DFT results

Calculations on tetragonal KO₂ (I4/mmm) with r²SCAN0 yield an atomic volume of 16.8 Å³/atom. Experimentally, it has a volume of 18.16 Å³/atom (diffraction).
With optB88-vdW, we obtain for α-LiFePO₄ an atomic volume of 10.4 Å³/atom. Experiment gives LiFePO4 (Pnma) a volume of 10.40 Å³/atom (293 K, diffraction).
Calculations on LiF with vdW-DF2 yield an atomic volume of 8.4 Å³/atom. Experiment gives it a volume of 8.17 Å³/atom (diffraction).
Calculations on Ba3Dy2P4S16 (Pbcn) with HSEsol yield an atomic volume of 24.3 Å³/atom. In experiments on Ba3Dy2P4S16 (Pbcn), the volume is 24.72 Å³/atom (293 K, diffraction).
With HSE06, we obtain for Li₂Pt₃B (P4₃32) an atomic volume of 13.0 Å³/atom. Experiment gives it a volume of 12.84 Å³/atom (diffraction).
With revPBE, we obtain for EuF₂ (Fm-3m) an atomic volume of 17.7 Å³/atom. Measurements on it find a volume of 16.23 Å³/atom (diffraction).
With BLYP, we obtain for olivine-type Cd₂GeO₄ (Pnma) an atomic volume of 14.8 Å³/atom. When it is measured, the volume is 13.54 Å³/atom (diffraction).
Calculations on MnPd (Pm-3m) with revTPSS yield an atomic volume of 14.2 Å³/atom. In the lab, it shows a volume of 15.63 Å³/atom (diffraction).
With optB88-vdW, we obtain for CsGdZnTe3 (Cmcm) an atomic volume of 36.5 Å³/atom. When it is measured, the volume is 35.98 Å³/atom (153 K, diffraction).
Calculations on SmAlO3 (Pnma) with PBE yield an atomic volume of 10.8 Å³/atom. In experiments on it, the volume is 10.46 Å³/atom (diffraction).
Calculations on AlTi₄N₃ (P6₃/mmc) with PBEsol yield an atomic volume of 11.1 Å³/atom. Experimentally, AlTi4N3 (P63/mmc) has a volume of 11.33 Å³/atom (diffraction).
With r²SCAN+D3, we obtain for monoclinic KClO₃ an atomic volume of 16.5 Å³/atom. Experiment gives it a volume of 17.05 Å³/atom (diffraction).